Computed values

zinc monoxide, biaxially strained by -1% in the (0001) plane; PBEsol on HSE06 bands + SOC; μn (directional avg., T = 300 K) 311.3 cm2/V·s; mean electron mobility in the plane of strain at 300 K 327.4 cm2/V·s; cross-plane electron mobility (normal to the strained plane, 300 K) 279.1 cm2/V·s; vs measured: unstrained ZnO (P63mc): electron mobility = 190 cm²/(V s) (298 K)
zinc-blende BP (F-43m), -1% uniaxial strain along [111]; PBEsol on HSE06 bands + SOC; μn (directional avg., T = 300 K) 1233 cm2/V·s; electron mobility along the stress direction at 300 K 1107 cm2/V·s; average electron mobility perpendicular to the stress at 300 K 1297 cm2/V·s; orientation-averaged mobility of holes at 300 K 2223 cm2/V·s; 300 K mobility of holes in the loading direction 4814 cm2/V·s; mean hole mobility transverse to the applied stress at 300 K 927.9 cm2/V·s; vs measured: unstrained BP (zincblende, F-43m): electron mobility = 40 cm²/(V s) (300 K, approximate), hole mobility = 500 cm²/(V s) (300 K, heavy holes)
zinc-blende aluminum monophosphide (F-43m, cubic), biaxially strained by -3% in the (001) plane; PBEsol on HSE06 bands + SOC; μn (directional avg., T = 300 K) 605.8 cm2/V·s; mean electron mobility in the plane of strain at 300 K 529.9 cm2/V·s; cross-plane electron mobility (normal to the strained plane, 300 K) 757.6 cm2/V·s; orientation-averaged mobility of holes at 300 K 163.0 cm2/V·s; 300 K average hole mobility in the plane of the applied strain 173.5 cm2/V·s; μp normal to the strained plane at 300 K 142.1 cm2/V·s; vs measured: unstrained AlP (F-43m): electron mobility = 80 cm²/(V s) (295 K, Hall mobility)
rutile GeO2 (P42/mnm), +1.5% biaxial strain in the (001) plane; PBEsol on HSE06 bands + SOC; μn (directional avg., T = 300 K) 354.9 cm2/V·s; mean electron mobility in the plane of strain at 300 K 314.5 cm2/V·s; cross-plane electron mobility (normal to the strained plane, 300 K) 435.7 cm2/V·s
half-Heusler GeHfPt, +2.4% axial strain in the [001] direction; PBEsol on HSE06 bands + SOC; μn (directional avg., T = 300 K) 66.59 cm2/V·s; electron mobility along the stress direction at 300 K 75.97 cm2/V·s; average electron mobility perpendicular to the stress at 300 K 61.90 cm2/V·s; orientation-averaged mobility of holes at 300 K 265.8 cm2/V·s; 300 K mobility of holes in the loading direction 236.0 cm2/V·s; mean hole mobility transverse to the applied stress at 300 K 280.6 cm2/V·s
N2SZr2 (P-3m1, trigonal), biaxially strained by -1.5% in the (0001) plane; PBEsol on HSE06 bands + SOC; μn (directional avg., T = 300 K) 234.3 cm2/V·s; mean electron mobility in the plane of strain at 300 K 281.8 cm2/V·s; cross-plane electron mobility (normal to the strained plane, 300 K) 139.2 cm2/V·s; orientation-averaged mobility of holes at 300 K 230.5 cm2/V·s; 300 K average hole mobility in the plane of the applied strain 217.3 cm2/V·s; μp normal to the strained plane at 300 K 256.8 cm2/V·s
wurtzite BAs (P63mc); PBEsol on HSE06 bands + SOC; μn (directional avg., T = 300 K) 550.4 cm2/V·s; μe in the basal plane at 300 K 736.4 cm2/V·s; electron mobility (∥ c, 300 K) 178.4 cm2/V·s; μh (∥ c, 300 K) 3204 cm2/V·s
wurtzite ZnS (P63mc); PBEsol on HSE06 bands + SOC; μn (directional avg., T = 300 K) 457.2 cm2/V·s; μe in the basal plane at 300 K 450.3 cm2/V·s; electron mobility (∥ c, 300 K) 471.0 cm2/V·s; mean electron mobility in the plane of strain at 300 K 450.3 cm2/V·s; cross-plane electron mobility (normal to the strained plane, 300 K) 471.0 cm2/V·s; orientation-averaged mobility of holes at 300 K 40.95 cm2/V·s; vs measured: ZnS (phase not stated): electron mobility = 180 cm²/(V s) (300 K, high purity), hole mobility = 10 cm²/(V s) (300 K, high purity); ZnS (wurtzite, P63mc): electron mobility = 165 cm²/(V s) (along c, drift mobility); ZnS (α, wurtzite, P63mc): electron mobility = 165 cm²/(V s) (in the basal plane)
wurtzite boron nitride; PBEsol on HSE06 bands + SOC; μn (directional avg., T = 300 K) 2474 cm2/V·s; μe in the basal plane at 300 K 2263 cm2/V·s; electron mobility (∥ c, 300 K) 2896 cm2/V·s; mean electron mobility in the plane of strain at 300 K 2579 cm2/V·s; cross-plane electron mobility (normal to the strained plane, 300 K) 2263 cm2/V·s; orientation-averaged mobility of holes at 300 K 488.9 cm2/V·s; vs measured: BN (F-43m): electron mobility = 825 cm²/(V s) (295 K, Hall mobility, Hall effect); BN (cubic, F-43m): electron mobility = 200 cm²/(V s) (300 K), hole mobility = 500 cm²/(V s) (300 K)
SiC (P3m1), +0.75% biaxial strain in the (0001) plane; PBEsol on HSE06 bands + SOC; μn (directional avg., T = 300 K) 719.9 cm2/V·s; mean electron mobility in the plane of strain at 300 K 594.8 cm2/V·s; cross-plane electron mobility (normal to the strained plane, 300 K) 970.1 cm2/V·s; orientation-averaged mobility of holes at 300 K 115.9 cm2/V·s; 300 K average hole mobility in the plane of the applied strain 172.2 cm2/V·s; μp normal to the strained plane at 300 K 3.196 cm2/V·s; vs measured: unstrained SiC (4-layer polytype, P63mc): electron mobility = 900 cm²/(V s) (300 K, handbook's upper value for pure samples); unstrained SiC (phase not stated): hole mobility = 115 cm²/(V s)
AlInP2 (P-4m2, tetragonal), -0.8% axial strain in the [110] direction; PBEsol on HSE06 bands + SOC; μn (directional avg., T = 300 K) 339.7 cm2/V·s; electron mobility along the stress direction at 300 K 182.2 cm2/V·s; average electron mobility perpendicular to the stress at 300 K 418.5 cm2/V·s; orientation-averaged mobility of holes at 300 K 213.3 cm2/V·s; 300 K mobility of holes in the loading direction 245.9 cm2/V·s; mean hole mobility transverse to the applied stress at 300 K 197.0 cm2/V·s; vs measured: Al0.5In0.5P (alloy, F-43m): electron mobility = 400 cm²/(V s) (1e+17 carriers per cm³, 300 K, n-type, Se-doped)
CuAu-ordered AlGaN2; PBEsol on HSE06 bands + SOC; μn (directional avg., T = 300 K) 991.4 cm2/V·s; μe in the basal plane at 300 K 1056 cm2/V·s; electron mobility (∥ c, 300 K) 862.5 cm2/V·s; orientation-averaged mobility of holes at 300 K 63.74 cm2/V·s; hole mobility perpendicular to the c axis at 300 K 67.60 cm2/V·s; μh (∥ c, 300 K) 56.03 cm2/V·s; vs measured: Al0.5Ga0.5N (alloy, P63mc): electron mobility = 74 cm²/(V s) (film, 4.4e+18 carriers per cm³, n-type, Si-In co-doped), electron mobility = 33.6 cm²/(V s) (film, doped, 1.4e+18 carriers per cm³, 295 K, Hall mobility, van der Pauw Hall effect); Al0.5Ga0.5N (alloy, wurtzite, P63mc): hole mobility = 2.7 cm²/(V s) (film, 2.2e+17 carriers per cm³, p-type, Mg-doped, on AlN/sapphire template)
Al2N3Sc (P3m1, trigonal), +1% axial strain in the [0001] direction; PBEsol on HSE06 bands + SOC; μn (directional avg., T = 300 K) 53.12 cm2/V·s; electron mobility along the stress direction at 300 K 76.46 cm2/V·s; average electron mobility perpendicular to the stress at 300 K 41.45 cm2/V·s; orientation-averaged mobility of holes at 300 K 13.64 cm2/V·s; 300 K mobility of holes in the loading direction 7.277 cm2/V·s; mean hole mobility transverse to the applied stress at 300 K 16.82 cm2/V·s
indium monophosphide, biaxially strained by +0.75% in the (111) plane; PBEsol on HSE06 bands + SOC; μn (directional avg., T = 300 K) 3896 cm2/V·s; mean electron mobility in the plane of strain at 300 K 3914 cm2/V·s; cross-plane electron mobility (normal to the strained plane, 300 K) 3860 cm2/V·s; orientation-averaged mobility of holes at 300 K 237.5 cm2/V·s; 300 K average hole mobility in the plane of the applied strain 113.2 cm2/V·s; μp normal to the strained plane at 300 K 486.2 cm2/V·s; vs measured: InP (cubic, -43m, F-43m): electron mobility = 4600 cm²/(V s) (300 K, undoped); unstrained InP (F-43m): hole mobility = 150 cm²/(V s) (295 K)
B1 calcium monotelluride, P = 1.5 GPa; PBEsol on HSE06 bands + SOC; μn (directional avg., T = 300 K) 113.9 cm2/V·s; orientation-averaged mobility of holes at 300 K 94.20 cm2/V·s